Simulation summary

## Mg3Nb6O11 (#164), (0001)-plane biaxial strain: -1.5%
HSE results
calculated band gap: 1.2 eV

## HfZrIr6B (F-43m)
HSE results
calculated band gap: 0.0 eV

## NbCr2InB4 (#47)
vdW-DF2 results
calculated band gap: 0.0 eV

## LaTaN2O (Fmmm)
PBE0 results
calculated band gap: 2.3 eV
experimental value: LaTaN2O (perovskite): optical gap = 2.0 eV (powder, 298 K, diffuse reflectance onset)

## VNbO4 (#35), parallel spins
r²SCAN results
remark: doubtful: the cell isn't fully relaxed
calculated band gap: 0.0 eV

## ordered GaP0.8As0.2 (#166)
HSE results
calculated band gap: 0.0 eV
experimental value: GaP0.8As0.2 (alloy, F-43m): band gap = 2.2 eV (300 K)

## YTlB2O6 (R-3)
HSE results
calculated band gap: 4.0 eV

## C6H3Cl2NO2 (#11)
PBEsol+D3 results
calculated band gap: 2.3 eV

## Pt3SSe3Te2 (#8)
HISS results
calculated band gap: 0.0 eV

## La2NiZrO6 (#148), in the La2NiTiO6 lattice
HSE results
calculated band gap: 4.8 eV

## Sc2Pt8P (P4/mmm), at 1.5 GPa
r²SCAN results
calculated band gap: 0.0 eV

## NiPtF6 (#149)
HSE results
calculated band gap: 4.0 eV

## SrMgZnF6 (#149), (0001)-plane biaxial strain: +1%
vdW-DF results
calculated band gap: 5.8 eV

## K2MnCl4Br2 (#139), -1.2% uniaxial strain parallel to [001]
HSE results
calculated band gap: 1.3 eV

## tin ditelluride (#14)
HSE06+D3(BJ) results
calculated band gap: 0.7 eV

## ScZn2SbO6 (#146)
GGA-PBEsol results
calculated band gap: 2.5 eV

## Ni2Mo3O8 (P63mc), +2% uniaxial strain along [0001]
r²SCAN results
remark: doubtful: a label or description may not fit the structure that was computed
calculated band gap: 0.0 eV
experimental value: unstrained Ni2Mo3O8 (polar hexagonal A2Mo3O8 (kamiokite type), P63mc): band gap = 1.7 eV (single crystal, optical transmittance)

## C26H16O2 (#14), under 1 GPa
SCAN0 results
calculated band gap: 3.3 eV

## mawsonite (Cu6Fe2SnS8), (001)-plane biaxial strain: +1.5%
PBEsol+DMFT results
remark: not the ground state
calculated band gap: 0.0 eV

## RbCuScF6 (#149), in the RbCuAlF6 lattice
PBEsol+DMFT results
calculated band gap: 6.5 eV

## magnesium metagermanate (#11)
DD-RSH-CAM results
calculated band gap: 7.5 eV
experimental value: MgGeO3 (Pbca): optical gap = 5.68 eV (polycrystal, 295 K, diffuse reflectance)

## C4H4GaI3N2 (P-1), at 6 GPa
r2SCAN-L results
calculated band gap: 2.0 eV

## ordered Sr0.8Ca0.2Te (#166)
HSE results
calculated band gap: 2.4 eV

## Y6MoO12 (#148)
GW (G0W0 from HSE06) results
calculated band gap: 4.6 eV